Computed values

Within SevenNet-0 (machine-learned potential), LuScTa2O8 in P2 (+2.25% uniaxial strain along [001]) is found to have a mean atomic volume of 12.4 Å³ per atom.
CdZnSeTe in R3m ((101̄0) biaxial strain, ε = +1.2%) was studied in MACE-MPA-0 (machine-learned potential), where its mean atomic volume equals 30.4 Å³ per atom.
Ti₃Ni₃GeSi₂ in P6̄2m (external pressure of 12 GPa) was studied in LDA, where its mean atomic volume equals 12.1 Å³ per atom.
Within SevenNet-l3i5 (machine-learned potential), TiV₂NbO₈ in Pmmm (uniaxially strained by +0.8% along [100]) is found to have a mean atomic volume of 11.1 Å³ per atom.
IrPt₃Si₄ in Pm ((010) biaxial strain, ε = -2.4%) was studied in PET-MAD-S 1.6 (machine-learned potential), where its mean atomic volume equals 14.5 Å³ per atom.
Within GGA-PBEsol, HfSi2N4 in Cc (at 4 GPa) is found to have a mean atomic volume of 10.4 Å³ per atom.
Na₅LiF₆ in C2/m was studied in GGA-PBE, where its mean atomic volume equals 12.2 Å³ per atom.
bcc molybdenum was studied in revPBE, where its mean atomic volume equals 16.0 Å³ per atom. As measured, it has a volume of 15.57 Å³/atom (diffraction).
zinc-blende InSb in F-43m (+1.5% biaxial strain in the (001) plane) was studied in PET-OMat-S (machine-learned potential), where its mean atomic volume equals 36.9 Å³ per atom. As measured, unstrained InSb (F-43m) has a volume of 33.85 Å³/atom (diffraction).
Within GGA-PBEsol, Ba₂ZrSnO₆ in P4/mmm is found to have a mean atomic volume of 14.4 Å³ per atom.
Within rigid-ion Morse (force field), titanium orthosilicate (TiSiO₄) in F4̄3m is found to have a mean atomic volume of 20.0 Å³ per atom.
Within PET-OMat-S (machine-learned potential), hcp silver in P6₃/mmc is found to have a mean atomic volume of 17.9 Å³ per atom. As measured, it has a volume of 17.81 Å³/atom (diffraction).